GaLuO3 (P63/mmc) / PBEsol / calculated lowest direct bandgap: 1.014 eV
IrCo3 (Cmc21), +0.8% (001) biaxial strain / PBE / N(E) within ~0.2 eV of E_F: 1.118 states/eV per atom / electron spin polarization in an energy window around E_F: -24.78 % / maximum atom-resolved spin moment: 1.760 Bohr magnetons / energy difference ΔE with respect to the unstrained lattice: 1.771 meV/atom / average in-plane stress (tensile positive): 3.366 GPa
HfMn6Ga6 (P6/mmm) / r2SCAN (remark: doubtful: it includes the strain energy of another functional's geometry) / enthalpy of formation: -0.13 eV per atom
rhombohedral CsGeCl3 / LDA / m_h* (harmonic average over directions): 0.067 mₑ
ordered In0.75Ga0.25N (P3m1) / r2SCAN / average volume per atom: 14.5 Å^3/atom
TaN (P63/mmc) / optB86b-vdW / enthalpy of formation: -1.14 eV per atom; vs measured: TaN (phase not stated): formation enthalpy -252.3 kJ/mol (298 K)
ZrVF6 (I4/mmm) / BLYP (remark: doubtful: it includes the strain energy of another functional's geometry) / enthalpy of formation: -3.49 eV per atom
ordered Mg0.25Cd0.25Zn0.5O (Amm2), uniaxial [100] strain of +2% / PBEsol / energy difference ΔE with respect to the unstrained lattice: 1.489 meV/atom / applied uniaxial stress (σ > 0 for tension): 1.894 GPa
TaTiN2 (P-6), (0001) in-plane biaxial strain of +1.5%, no out-of-plane cell relaxation / PBE / N(E) within ~0.4 eV of E_F: 0.373 states/eV per atom
ordered Hf0.5Ti0.5N (P4/mmm), -1% (100) biaxial strain / PBEsol / calculated E_gap: 0.00 eV
ordered GaTe0.25Se0.25S0.5 (P3m1) / rSCAN (remark: doubtful: it includes the strain energy of another functional's geometry) / enthalpy of formation: -0.63 eV per atom
MoReS2Te2 (Pmn21) / LAK (remark: doubtful: it includes the strain energy of another functional's geometry) / enthalpy of formation: -0.33 eV per atom
ordered In0.5Al0.5N (Cm), -1.2% (100) biaxial strain / r2SCAN / longest In bond length in the first coordination shell: 2.172 angstrom / strain component in the direction normal to (100): 0.793 %
PdAuSn6Bi2 (P2), +2.4% (100) biaxial strain / PBEsol / longest Pd bond length in the first coordination shell: 2.894 angstrom / strain component in the direction normal to (100): -2.448 %
ordered TiTa0.5Nb0.5Co4 (R3m), at p = 5 GPa / PET-OMat-S (machine-learned potential) / average volume per atom: 12.1 Å^3/atom
In2AlAs3 (P3m1) / revPBE+D3(BJ) / elastic-constant Debye temperature T_D: 271.0 K
Y2CuMn3Ge4 (Pmm2) / PBE / maximum atom-resolved spin moment: 2.980 Bohr magnetons
InGaAlN3 (Imm2), +3.6% biaxial strain in the (001) plane / PBEsol / average volume per atom: 12.6 Å^3/atom
VReS2Se2 (P3m1) / PBE+D3(BJ) / enthalpy of formation: -0.56 eV per atom
TaTiCo6Al4 (Pmm2) / PBE / enthalpy of formation: -0.51 eV per atom
Ni3Cu3Sn2 (R-3m) / r2SCAN (remark: doubtful: it includes the strain energy of another functional's geometry) / enthalpy of formation: -0.03 eV per atom
Mg4CdZnAs4 (Pm) / MACE-MPA-0 (machine-learned potential) / frequency of the lowest Γ-point optical mode (negative values denote imaginary frequencies): 44.96 cm^-1
CrWN2 (P-3m1) / PBEsol (remark: doubtful) / N(E) within ~0.4 eV of E_F: 0.568 states/eV per atom
β-SnTe, -1% (001) biaxial strain / PET-OMat-S (machine-learned potential) / average volume per atom: 32.2 Å^3/atom; vs measured: unstrained SnTe (Fm-3m): volume 31.45 Å³/atom (diffraction)